We ran PBEsol on trigonal MgCd₃Zn₂Se₆ in P3m1, #156 and found that its calculated electronic band gap is 0.78 eV.

We ran HSE06+D3(BJ) on monoclinic Nb₄C₂SeSTe₂ in Cm, #8 (+1.5% biaxial strain in the (100) plane) and found that its calculated electronic band gap is 0.00 eV.

We ran PBEsol on monoclinic Mg₃HgRhNi in C2, #5 and found that its calculated electronic band gap is 0.00 eV.

When Hf4AlB2Te in P-6m2 is calculated with HSE06, the calculated electronic band gap is 0.00 eV.

When tetragonal RuAu in P4/nmm, #129 (on the lattice of NiAu) is calculated with HSE06 (remark: doubtful: it relaxed to a cell whose proportions differ from the given one's by over 8%), the calculated electronic band gap is 0.00 eV.

When tetragonal SrCuSF in P4/nmm, #129 is calculated with revTPSS, the calculated electronic band gap is 1.60 eV. As measured, it has a band gap of 3.1 eV.

We ran HSE06 on alpha-SnS in Pnma (+1% biaxial strain in the (100) plane) (remark: doubtful: the result may owe much to the strain of another method's geometry) and found that its calculated electronic band gap is 1.51 eV. In the lab, unstrained SnS (Pnma) shows a band gap of 1.01 eV (powder, diffuse reflectance spectroscopy).

We ran HSE06 on tetragonal MgAgZn₂ in I4̄m2, #119 and found that its calculated electronic band gap is 0.00 eV.